## ScAgSe2 in P3m1
HSE06 results
length of lattice vector a: 3.955 Å
length of lattice vector c: 7.082 Å
density: 5.380 g/cm^3
average nearest-neighbor distance ⟨dNN⟩: 2.641 Å
minimum nearest-neighbour distance for Ag: 2.560 Å
measured: ScAgSe2 (orthorhombic, AgErSe2 type, P212121): density 5.33 g/cm³ (X-ray density)

## Zr5SSe9 in P3m1, at 4.5 GPa
HSE06+D3 results
length of lattice vector a: 3.680 Å
length of lattice vector c: 29.06 Å
density: 5.840 g/cm^3
average nearest-neighbor distance ⟨dNN⟩: 2.636 Å
shortest Se nearest-neighbour distance: 2.650 Å
d_max from Se to its first coordination shell: 2.664 Å

## Fe3As2O8 in P-1, -1% biaxial strain in the (001) plane
HSE06 results
length of lattice vector a: 5.154 Å
lattice parameter b: 5.350 Å
length of lattice vector c: 6.813 Å
density: 4.478 g/cm^3
average nearest-neighbor distance ⟨dNN⟩: 1.748 Å
shortest As nearest-neighbour distance: 1.666 Å

## HgCd₂Mg₂Te₅ in Cm, No. 8, +1% isotropic strain within the (001) plane
r2SCAN results
length of lattice vector a: 15.41 Å
lattice parameter b: 4.670 Å
length of lattice vector c: 11.27 Å
density: 5.282 g/cm^3
average nearest-neighbor distance ⟨dNN⟩: 2.816 Å
shortest Cd nearest-neighbour distance: 2.843 Å

## SnCuNi in Imma, No. 74, 4.5 GPa
r2SCAN results
length of lattice vector a: 4.765 Å
lattice parameter b: 4.975 Å
length of lattice vector c: 7.057 Å
density: 9.566 g/cm^3
average nearest-neighbor distance ⟨dNN⟩: 2.558 Å
average distance from the Sn site to its 16 nearest neighbors: 2.911 Å

## InWCa₂O₆ in Fm3̄m, No. 225
r2SCAN results
length of lattice vector a: 8.067 Å
density: 6.008 g/cm^3
average nearest-neighbor distance ⟨dNN⟩: 2.140 Å
shortest O nearest-neighbour distance: 1.944 Å
d_max from O to its first coordination shell: 2.089 Å

## Cu₁₂NbTi₂ in I4/m, No. 87, 10 GPa
r2SCAN results
length of lattice vector a: 5.620 Å
length of lattice vector c: 11.25 Å
density: 8.893 g/cm^3
average nearest-neighbor distance ⟨dNN⟩: 2.473 Å
shortest Cu nearest-neighbour distance: 2.454 Å
d_max from Cu to its first coordination shell: 2.655 Å

## Si₂H₂Cl₄ in P2₁/c, No. 14
r2SCAN+rVV10 results
length of lattice vector a: 6.991 Å
lattice parameter b: 6.465 Å
length of lattice vector c: 8.305 Å
density: 1.837 g/cm^3
average nearest-neighbor distance ⟨dNN⟩: 1.763 Å
conventional-cell β: 105.6 deg

## BeHgCdTe₃ in I4mm, No. 107, 1 GPa
PBEsol results
length of lattice vector a: 4.095 Å
length of lattice vector c: 17.26 Å
density: 8.087 g/cm^3
average nearest-neighbor distance ⟨dNN⟩: 2.757 Å
average distance from the Be site to its 6 nearest neighbors: 2.807 Å

## MgZn2WN4 in I-42m
r2SCAN results
length of lattice vector a: 4.701 Å
length of lattice vector c: 8.984 Å
density: 6.605 g/cm^3
average nearest-neighbor distance ⟨dNN⟩: 1.942 Å

## Ta6FeP2 in P-62m
r2SCAN results
length of lattice vector a: 6.896 Å
length of lattice vector c: 3.409 Å
density: 14.24 g/cm^3
average nearest-neighbor distance ⟨dNN⟩: 2.560 Å
shortest Fe nearest-neighbour distance: 2.436 Å
d_max from Fe to its first coordination shell: 2.436 Å

## ZrSrO₃ in Cmcm, No. 63, 2.5 GPa
r2SCAN results
length of lattice vector a: 8.137 Å
lattice parameter b: 8.241 Å
length of lattice vector c: 8.205 Å
density: 5.476 g/cm^3
average nearest-neighbor distance ⟨dNN⟩: 2.187 Å
shortest Zr nearest-neighbour distance: 2.087 Å
measured: ZrSrO3 (perovskite, Pnma) at ambient pressure: density 5.458 g/cm³ (from unit-cell volume)

## Al₄NiRh₂ in R3̄m, No. 166, -1.5% isotropic strain within the (0001) plane
r2SCAN results
length of lattice vector a: 4.080 Å
length of lattice vector c: 20.27 Å
density: 6.352 g/cm^3
average nearest-neighbor distance ⟨dNN⟩: 2.481 Å
shortest Al nearest-neighbour distance: 2.436 Å
d_max from Al to its first coordination shell: 3.041 Å

## Ti₂YN₃ in I4/mmm, No. 139
r2SCAN results
length of lattice vector a: 3.192 Å
length of lattice vector c: 13.31 Å
density: 5.549 g/cm^3
average nearest-neighbor distance ⟨dNN⟩: 2.091 Å
shortest Y nearest-neighbour distance: 2.257 Å
d_max from Y to its first coordination shell: 2.348 Å

## Al₅RuTi in P4/mmm, No. 123, -1% isotropic strain within the (001) plane
r2SCAN results
length of lattice vector a: 4.073 Å
length of lattice vector c: 6.670 Å
density: 4.261 g/cm^3
average nearest-neighbor distance ⟨dNN⟩: 2.565 Å
shortest Ru nearest-neighbour distance: 2.463 Å
d_max from Ru to its first coordination shell: 2.463 Å

## AlNaSe₂ in I4/mcm, No. 140
PBEsol results
length of lattice vector a: 7.540 Å
length of lattice vector c: 6.308 Å
density: 3.851 g/cm^3
average nearest-neighbor distance ⟨dNN⟩: 2.602 Å
measured: a = 7.76, c = 6.16 Å (diffraction cell quoted from ICSD 44704)

## Nb2RuCo3 in R-3m
r2SCAN results
length of lattice vector a: 4.768 Å
length of lattice vector c: 12.04 Å
density: 9.750 g/cm^3
average nearest-neighbor distance ⟨dNN⟩: 2.530 Å

## Ti₂LaNaO₆ in P4/mmm, No. 123
r2SCAN results
length of lattice vector a: 3.866 Å
length of lattice vector c: 7.827 Å
density: 5.019 g/cm^3
average nearest-neighbor distance ⟨dNN⟩: 2.084 Å

## SnPb₃S₂Se₂ in Pmm2, No. 25, +1% axial strain in the [100] direction
HSE06 results
length of lattice vector a: 4.295 Å
lattice parameter b: 6.046 Å
length of lattice vector c: 8.544 Å
density: 7.204 g/cm^3
average nearest-neighbor distance ⟨dNN⟩: 2.937 Å
shortest Pb nearest-neighbour distance: 2.956 Å

## Mn3N2 in I4/mmm, +1% biaxial strain in the (001) plane
PBEsol results
remark: not the ground state
length of lattice vector a: 2.824 Å
length of lattice vector c: 11.79 Å
density: 6.812 g/cm^3
average nearest-neighbor distance ⟨dNN⟩: 1.886 Å
shortest Mn nearest-neighbour distance: 1.853 Å
d_max from Mn to its first coordination shell: 2.013 Å
measured: unstrained Mn3N2 (I4/mmm): a = 2.977, c = 12.265 Å (powder, XRD Rietveld refinement)

## delafossite AgInO2 in R-3m, -3% biaxial strain in the (11-20) plane
HSE06 results
length of lattice vector a: 3.251 Å
length of lattice vector c: 18.34 Å
density: 7.350 g/cm^3
average nearest-neighbor distance ⟨dNN⟩: 2.056 Å
shortest In nearest-neighbour distance: 2.130 Å
d_max from In to its first coordination shell: 2.180 Å
measured: unstrained AgInO2 (3-layer polytype, R-3m): a = 3.277, c = 18.887 Å (powder XRD)

## RhIr₃Nd₂Ge₄ in P4̄m2, No. 115, 5 GPa
r2SCAN results
length of lattice vector a: 4.219 Å
length of lattice vector c: 9.985 Å
density: 11.76 g/cm^3
average nearest-neighbor distance ⟨dNN⟩: 2.595 Å
average distance from the Nd site to its 16 nearest neighbors: 3.243 Å

## C18H12N4 in P-1, at 1.5 GPa
HSE06+D3 results
length of lattice vector a: 6.283 Å
lattice parameter b: 7.219 Å
length of lattice vector c: 7.820 Å
density: 1.426 g/cm^3
average nearest-neighbor distance ⟨dNN⟩: 1.138 Å
shortest H nearest-neighbour distance: 1.080 Å
measured: C18H12N4 (P-1): a = 6.389, b = 7.608, c = 8.311 Å (single crystal, 295 K, single-crystal X-ray diffraction, on the paper's own axes)

## Cr₅B₃ in I4/mcm, No. 140, -1.5% isotropic strain within the (001) plane
r2SCAN results
length of lattice vector a: 5.329 Å
length of lattice vector c: 9.964 Å
density: 6.864 g/cm^3
average nearest-neighbor distance ⟨dNN⟩: 2.060 Å
shortest B nearest-neighbour distance: 1.782 Å
d_max from B to its first coordination shell: 2.491 Å
measured: unstrained Cr5B3 (Cr5B3 type, I4/mcm): a = 5.46 Å

## C₆H₃I₂NO₃ in P1̄, No. 2
r2SCAN+D3(BJ) results
length of lattice vector a: 7.935 Å
lattice parameter b: 8.057 Å
length of lattice vector c: 8.100 Å
density: 3.006 g/cm^3
average nearest-neighbor distance ⟨dNN⟩: 1.308 Å
measured: a = 7.975, b = 8.095, c = 8.139 Å (single crystal, 120 K, single-crystal X-ray diffraction, on the paper's own axes)

## ordered Zr₂Te₂.₅S₀.₅ in C2/m, No. 12, +3% isotropic strain within the (010) plane
r2SCAN results
length of lattice vector a: 18.07 Å
lattice parameter b: 3.858 Å
length of lattice vector c: 8.252 Å
density: 6.116 g/cm^3
average nearest-neighbor distance ⟨dNN⟩: 2.740 Å
shortest S nearest-neighbour distance: 2.519 Å

## ZrYNO₂ in I2₁2₁2₁, No. 24, 8 GPa
HSE06 results
length of lattice vector a: 5.594 Å
lattice parameter b: 5.690 Å
length of lattice vector c: 7.977 Å
density: 5.916 g/cm^3
average nearest-neighbor distance ⟨dNN⟩: 2.116 Å

## Ni2AuIn4 in R-3m
r2SCAN results
length of lattice vector a: 4.202 Å
length of lattice vector c: 27.05 Å
density: 9.317 g/cm^3
average nearest-neighbor distance ⟨dNN⟩: 2.638 Å

## Ca8Mg5Zn in Cmmm
r2SCAN results
length of lattice vector a: 5.387 Å
lattice parameter b: 31.15 Å
length of lattice vector c: 5.385 Å
density: 1.865 g/cm^3
average nearest-neighbor distance ⟨dNN⟩: 3.287 Å
shortest Zn nearest-neighbour distance: 3.294 Å

## Os₄Sr₂GeP₃ in Amm2, No. 38, 3 GPa
r2SCAN results
length of lattice vector a: 5.832 Å
lattice parameter b: 5.832 Å
length of lattice vector c: 10.48 Å
density: 10.26 g/cm^3
average nearest-neighbor distance ⟨dNN⟩: 2.511 Å
shortest Os nearest-neighbour distance: 2.315 Å

## ZnTe in P4₂/mnm, No. 136
HSE06 results
length of lattice vector a: 7.483 Å
length of lattice vector c: 4.363 Å
density: 5.247 g/cm^3
average nearest-neighbor distance ⟨dNN⟩: 2.639 Å
shortest Te nearest-neighbour distance: 2.639 Å
d_max from Te to its first coordination shell: 2.694 Å
measured: ZnTe (cubic, F-43m): density 5.72 g/cm³ (298 K)

## hexagonal SrNiO3 in P63/mmc, at 6 GPa
HSE06 results
length of lattice vector a: 5.289 Å
length of lattice vector c: 4.675 Å
density: 5.698 g/cm^3
average nearest-neighbor distance ⟨dNN⟩: 2.001 Å
shortest Ni nearest-neighbour distance: 1.840 Å
d_max from Ni to its first coordination shell: 1.840 Å
measured: SrNiO3 (P63/mmc) at ambient pressure: a = 5.355, c = 4.86 Å